First-principles data

formula & symmetry & case & theory & remark & result & measured \\
\hline
IrCu(11$\bar{2}$0) slab & R$\bar{3}$m & 8.0 Å film & BLYP & - & electronic density of states near the Fermi level (within about 0.2 eV) 1.225 states/eV per atom & - \\
ordered K$_{0.5}$Na$_{1.5}$BaSnO$_4$ & P1 & - & PBEsol & - & V/N 16 Å³/atom & - \\
NiCu & P$\bar{6}$m2 & cobalt on the copper site (CoCu), 5.56% Co & LDA & - & electronic density of states near the Fermi level (within about 0.4 eV) 1.155 states/eV per atom; spin polarization near the Fermi level -26.91 %; net spin magnetization integrated over the cell 5.597 μB & - \\
ZrSiC2 & P63mc & (11-20) surface, 8.2 Å film & PBEsol & - & calculated band gap E$_g$ 0.9 eV & - \\
ordered Cs$_{0.5}$Rb$_{0.5}$O(100) slab & Imm2 & 8.4 Å film & HSE06@PBE & - & calculated E$_g$^dir 2.402 eV & - \\
ordered Mg$_{0.5}$Zn$_{0.5}$Se(11$\bar{2}$0) slab & P3m1 & 4.1 Å film & PBEsol & - & IP 6.2 eV & - \\
cubic antiperovskite Ca$_3$NSb & - & - & PBE & - & lattice constant a 4.873 angstrom & a = 4.854 Å (powder X-ray diffraction) \\
Al2CS & R3m & - & PBE & - & elastic modulus C$_{33}$ 145.3 GPa; elastic modulus C$_{44}$ 42.30 GPa & - \\
HfZrTiN$_3$(010) slab & Imm2 & 8.9 Å film & PBE & - & work function Φ 2.4 eV & - \\
ordered In$_{0.8}$Al$_{0.2}$P$_{0.6}$Sb$_{0.4}$ & Cm & neutral aluminum on the indium site (AlIn) (site 2 of 4), 30-atom cell & r²SCAN & - & calculated HOMO-LUMO gap 0.000 eV & - \\
ordered Mg$_{0.5}$Zn$_{0.5}$Te$_{0.75}$Se$_{0.25}$ & R3m & - & MACE-MPA-0 (machine-learned potential) & doubtful: the cell and its end members may not have kept one structure & energy relative to the composition-weighted average of MgZnSe$_2$ and MgZnTe$_2$ in their R3m forms 42.85 meV atom⁻¹ & - \\
lautite (CuAsS) & - & (100) surface plane, 5.7 Å film & r²SCAN & - & IP 4.6 eV & - \\
tetragonal AgGaS$_2$ & - & - & rev-vdW-DF2 & - & calculated band gap E$_g$ 1.0 eV & band gap 2.62 eV (298 K) \\
3R-WS$_2$ & R3m & - & PBEsol+D3(BJ)-ATM+SOC & - & V/N 17 Å³/atom & volume 17.74 Å³/atom (diffraction) \\
ordered W$_{0.5}$Mo$_{0.5}$GeSi & C2/m & - & PET-OMat-S (machine-learned potential) & - & V/N 14 Å³/atom & - \\
SnSi$_5$Ge$_6$ & Pmm2 & neutral interstitial tin ($\mathrm{Sn_{i}}$), 24-atom cell, from the pure elements & PBE & doubtful: it includes the strain energy of another functional's geometry & defect formation enthalpy ΔH$_f$ 3.3 eV & - \\
CoCu(10$\bar{1}$0) slab & P$\bar{3}$m1 & 6.5 Å film & PBE & - & electronic density of states near the Fermi level (within about 0.2 eV) 0.818 states/eV per atom; spin polarization near the Fermi level -60.18 %; largest local magnetic moment (spin contribution) 1.846 μB & - \\
WAsBr & P6$_3$mc & sheet, 1 layer & rev-vdW-DF2 & - & calculated E$_g$^dir 0.844 eV & - \\
K$_4$ZnAs$_2$(11$\bar{2}$0) slab & R$\bar{3}$m & 14.2 Å film & PBEsol & - & mean distance to the closest neighbouring atom 2.840 angstrom; film thickness t from the outermost nuclear positions 11.41 angstrom; shortest interatomic distance 2.288 angstrom & - \\
ordered LiInSe$_{0.5}$S$_{1.5}$ & C2 & neutral selenium on the sulfur site (SeS) (site 2 of 2), 48-atom cell, from the pure elements & rev-vdW-DF2 & doubtful: it includes the strain energy of another functional's geometry & defect formation enthalpy ΔH$_f$ 0.4 eV & - \\
tetragonal perovskite BaTiO$_3$ & - & neutral barium monovacancy (VBa), 40-atom cell & PBEsol & doubtful: the moment doesn't fit the electron count, so bands are partly filled on this k-mesh & net spin magnetization integrated over the cell 1.748 μB; largest local magnetic moment (spin contribution) 0.086 μB & - \\
W4S5Se3 & P3m1 & Ta substituting for W (site 4 of 4), 1 in 12 & optB88-vdW & doubtful: it includes the strain energy of another functional's geometry & ΔE$_{sub}$ -0.7 eV & - \\
HfGeO$_4$(010) slab & Cmmm & 6.7 Å film & PBE & - & CBM depth below vacuum 5.4 eV & - \\
Cd$_2$PI(11$\bar{2}$0) slab & P3m1 & 6.5 Å film & HSE06@PBE & - & CBM depth below vacuum 3.5 eV & - \\
1T-SnSe$_2$ & - & - & PBE+D3(BJ) & - & V/N 25 Å³/atom & volume 25.74 Å³/atom (diffraction) \\
ordered Sn$_{0.6}$Ge$_{0.4}$(100) slab & P4/mbm & 12.0 Å film & PBEsol & doubtful: it includes the strain energy of another functional's geometry & γ$_{surf}$ 0.5 J m⁻² & - \\
Mo & Im$\bar{3}$m & - & MS2 & - & electronic density of states near the Fermi level (within about 0.4 eV) 0.625 states/eV per atom & - \\
InGaTe2 & P63mc & - & r2SCAN+D3(BJ)-ATM & - & electron band mass 0.28 m_e & - \\
ScInSi$_2$O$_7$ & C2 & - & PBE & - & electron band mass 0.53 m_e & - \\
MnZnF$_2$Cl$_2$(100) slab & Cmmm & 6.8 Å film & PBEsol & - & magnetic moment 0.8 μ_B/atom & - \\
Ta2O5 & Cmmm & (110) surface, 11.0 Å film & SCAN & - & IP 6.8 eV & - \\
MgH4ZnO4 & - & neutral O vacancy (2-fold site) in a sheet, 20-atom cell, from the pure elements & LDA & doubtful: it includes the strain energy of another functional's geometry & defect formation enthalpy ΔH$_f$ 4.1 eV & - \\